DFT results

1. Co2C [Pnnm]: PBEsol average volume per atom 9 Å^3/atom [measured: volume 9.38 Å³/atom (diffraction)]
2. MgGeO3 [Pnma], on the lattice of MgSiO3: MACE-MPA-0 (machine-learned potential) Voigt–Reuss–Hill shear modulus 154.2 GPa, isotropic Young's modulus in the Voigt–Reuss–Hill (VRH) scheme 397.4 GPa, polycrystalline Poisson's ratio ν (Hill average) 0.288, aggregate compressional wave velocity V_P 9.534 km/s, v_t (polycrystal) 5.201 km/s, Debye temperature Θ_D from the average sound velocity 848.2 K [measured: unstrained MgGeO3 (ilmenite structure, R-3): longitudinal speed of sound 7.97 km/s (polycrystal), transverse speed of sound 4.21 km/s (polycrystal)]
3. Au5Ti3 [P4/mmm]: r2SCAN magnetic moment per atom 0.3 Bohr magnetons per atom
4. Cu3Ag [I4/mmm]: r2SCAN+SOC mean density of states in a window of roughly ±0.2 eV centred on E_F 0.280 states/eV per atom, mean Fermi speed 11.33 10⁵ m/s
5. Hg8SeTe7 [Pmm2]: r2SCAN+D4+SOC formation energy from the elements -0.2 eV atom⁻¹
6. SrGeF [R-3m], +6.75% shear strain between [1-100] and [11-20]: PET-MAD-S 1.6 (machine-learned potential) strain-induced change in total energy 11.52 meV per atom, shear stress 2.500 GPa
7. TiC [P63/mmc]: GFN1-xTB (tight binding) average volume per atom 10 Å^3/atom [measured: TiC (Fm-3m): volume 10.13 Å³/atom (diffraction)]
8. BaIrPb [P4/nmm]: PBEsol reflectance (589 nm) 48.80 %, real part of the complex refractive index at 589 nm 2.522, k at 589 nm 2.702, real part of the complex refractive index at 193 nm 1.228, k at 193 nm 1.932
9. Mg6O8Ti [Fm-3m], +2% uniaxial strain along [001], other dimensions held: HSE06 (remark: without LO-TO splitting) highest optical phonon frequency at Γ 679 1/cm
10. Br2O6Sr [C2/c], on the lattice of BaO6Br2: r2SCAN harmonic mean of the directional hole effective masses 4.033 m_0, Voigt–Reuss–Hill shear modulus 11.64 GPa, isotropic Young's modulus in the Voigt–Reuss–Hill (VRH) scheme 28.09 GPa, polycrystalline Poisson's ratio ν (Hill average) 0.207, aggregate compressional wave velocity V_P 3.005 km/s
11. AgBrCaTe [R-3m]: rev-vdW-DF2 average volume per atom 29 Å^3/atom
12. double perovskite AlNbO6Sr2, +3% biaxial strain in the (001) plane, other dimensions held: AM05 effective mass of electrons 0.94 m_0